{"compound": "Sr2Cu6P5", "space_group": "I4/mmm", "method": "r2SCAN meta-GGA", "calculated bandgap [eV]": 0.00}
{"compound": "tetragonal Tl2Ba3O5Br2", "space_group": "No. 139", "method": "r2SCAN meta-GGA", "calculated bandgap [eV]": 0.00}
{"compound": "AuTaN2", "space_group": "R-3m", "method": "HSE06 hybrid DFT", "calculated bandgap [eV]": 0.77}
{"compound": "Au3Tl2In", "space_group": "P63/mmc", "method": "r2SCAN meta-GGA", "calculated bandgap [eV]": 0.00}
{"compound": "tetragonal Ru3Ga2Ge3", "space_group": "No. 118", "method": "HSE06 hybrid DFT", "calculated bandgap [eV]": 0.91}
{"compound": "tetragonal Sr2HgF6", "space_group": "No. 139", "method": "HSE06 hybrid DFT", "calculated bandgap [eV]": 4.60}
{"compound": "cubic YIrTe", "space_group": "No. 216", "method": "HSE06 hybrid DFT", "calculated bandgap [eV]": 0.00}
{"compound": "RbTl2AlF6", "space_group": "Fm-3m", "method": "HSE06 hybrid DFT", "calculated bandgap [eV]": 5.92}
{"compound": "orthorhombic AlSeCl", "space_group": "No. 58", "method": "r2SCAN+rVV10", "calculated bandgap [eV]": 4.09}
{"compound": "cubic Na4SiS4", "space_group": "No. 215", "method": "HSE06 hybrid DFT", "calculated bandgap [eV]": 2.52}
{"compound": "monoclinic Li3Ni2O5", "space_group": "No. 12", "method": "r2SCAN meta-GGA", "calculated bandgap [eV]": 0.75}
{"compound": "cubic K2MnIrO6", "space_group": "No. 225", "method": "DFT (PBE)", "calculated bandgap [eV]": 0.00}
{"compound": "SrAg2SnSe4", "space_group": "I-42m", "system": "no spin", "method": "HSEsol", "calculated bandgap [eV]": 0.24}
{"compound": "orthorhombic Ta3SiB5", "space_group": "No. 63", "method": "DFT (PBE)", "calculated bandgap [eV]": 0.00}
{"compound": "tetragonal Fr3CrF5", "space_group": "No. 127", "method": "r2SCAN+U", "calculated bandgap [eV]": 1.76}
{"compound": "S2Br2", "space_group": "Aea2", "method": "r2SCAN+rVV10", "calculated bandgap [eV]": 2.18}
{"compound": "tetragonal CsN3", "space_group": "No. 140", "method": "r2SCAN+rVV10", "calculated bandgap [eV]": 4.55}
{"compound": "orthorhombic K2Ca3Cu2O4(CO3)2", "space_group": "No. 64", "method": "r2SCAN meta-GGA", "calculated bandgap [eV]": 0.38}
{"compound": "orthorhombic Li2NiO3", "space_group": "No. 71", "method": "HSE06 hybrid DFT", "calculated bandgap [eV]": 0.00}
{"compound": "orthorhombic CuAsSe", "space_group": "No. 36", "method": "HSE06 hybrid DFT", "calculated bandgap [eV]": 0.33}
{"compound": "orthorhombic Li3Ge", "space_group": "No. 65", "method": "DFT (PBE)", "calculated bandgap [eV]": 0.00}
{"compound": "monoclinic Na2ZnTiO4", "space_group": "No. 13", "method": "DD-r2SCANH with spin-orbit coupling", "calculated bandgap [eV]": 5.70}
{"compound": "vacancy-ordered double perovskite Cs2PdBr6", "method": "HSE06 hybrid DFT", "calculated bandgap [eV]": 1.45, "experimental value": "band gap = 1.58 eV (single crystal, diffuse reflectance)"}
{"compound": "cubic Ra2MgCl6", "space_group": "No. 225", "method": "r2SCAN0", "calculated bandgap [eV]": 7.01}